Mn₂NCl (R3̄m) by DFT-PBE → average volume per atom 14 Å3/atom
SrYb₂I₆ (P6̄2m) by r²SCAN+rVV10 → average volume per atom 35 Å3/atom
MnOF₂ (P6/mmm) by r²SCAN+U → average volume per atom 14 Å3/atom
GeS4 (I-4), no spin by DFT-PBE → average volume per atom 31 Å3/atom
Cr₂MnB₃ (Cmcm) by DFT-r2SCAN → average volume per atom 8 Å3/atom
NiAlCrO₄ (P2/c) by r²SCAN+U → average volume per atom 10 Å3/atom
POCl3 (Pnma) by r²SCAN+D4 → average volume per atom 24 Å3/atom
cubic quadruple perovskite CaMn₇O₁₂ by DFT-r2SCAN → average volume per atom 10 Å3/atom; vs measured: CaMn7O12 (R-3): volume 10.01 Å³/atom (293 K, diffraction)
Ba3SnSiS7 (P63) by DFT-r2SCAN → average volume per atom 30 Å3/atom
MnSiB (Cmcm), ISPIN = 1 by DFT-r2SCAN → average volume per atom 9 Å3/atom
Zr₂CrPd₃ (P3̄m1) by DFT-PBE → average volume per atom 18 Å3/atom
UZr3N4 (R-3m) by DFT-r2SCAN → average volume per atom 13 Å3/atom
LiSc2NbO6 (R3) by r²SCANh → average volume per atom 11 Å3/atom
MnCrN₂ (I4̄2d) by DFT-r2SCAN → average volume per atom 11 Å3/atom
NaBeP (P2₁3) by r²SCAN+rVV10 → average volume per atom 17 Å3/atom
Ti₆NiTe (Pm3̄) by DFT-PBE → average volume per atom 16 Å3/atom